When CeCu2F8Rb (I422) is calculated with r²SCAN+U, the density ρ is 4.58 g/cm^3 and the ΔE vs. competing phases is 37 meV atom⁻¹.

When AcGeMn (Pnma) is calculated with DFT-r2SCAN, the enthalpy of formation is -0.54 eV per atom.

We ran r²SCAN+U on NaMnP2O7 (C2) and found that its largest atomic magnetic moment is 3.41 μB, its Js is 0.00 T and its FM stabilisation energy against the most favourable competing order is -2 meV per magnetic atom.

When RhNbO4 (P21) is calculated with DFT-r2SCAN, the net magnetization is 0.00 μB per atom.

We ran DFT-HSE06 on F3Li2Na (Cmc21) and found that its enthalpy of formation is -2.96 eV per atom.

We ran DFT-PBEsol on MnHPO4·H2O (Ama2) and found that its net magnetization is 0.00 μB per atom.

When Cu2S4SnTl2 (Ibam) (compare: mixture) is calculated with RPBE against the same mixture, the E_RPBE(compound) − E_RPBE(competing-phase mixture) is 55 meV atom⁻¹.

When rock-salt rubidium hydride (Fm-3m) is calculated with DFT-PBE, the cell volume per atom is 27.7 A^3/atom. When it is measured, the volume is 27.50 Å³/atom (diffraction).